Crystal, Symmetry, Case, Theory, Remark, E_vac − E_CBM [eV], experiment
Sn₂CGe, "Pmn2₁, No. 31", "(100) surface plane, 3.9 Å film", DFT-PBEsol, -, 3.89, -
TiO2, Pnma, "(001) surface, 18.0 Å film", PBEsol+U, -, 3.53, TiO2 (phase not stated): electron affinity 4.1 eV
α-SnSe, Pnma, "sheet, 3 layers", DFT (LDA), -, 3.99, "SnSe (orthorhombic (GeS-type, Pnma)): electron affinity 4.03 eV ((100) face, photoemission plus optical absorption)"
pilsenite (Bi₄Te₃), -, "(11-20) surface plane, 8.9 Å film", DFT-PBEsol, -, 4.04, -
CdZn₃O₄, "Cm, No. 8", "(010) surface plane, 6.6 Å film", DFT-PBEsol, -, 4.89, -
TiPdSi, "F-43m, No. 216", "(110) surface plane, 10.3 Å film", HSE03, "doubtful: the step to a band edge, which was taken from another method's bands, may not hold here", 3.91, -
SrCaF₄, "P4/mmm, No. 123", "(101) surface plane, 12.9 Å film", PBE0@PBE, -, 0.73, -
AlN, -, "neutral N monovacancy (V_N) in a sheet, 32-atom cell", HSE06@PBE, -, 2.42, -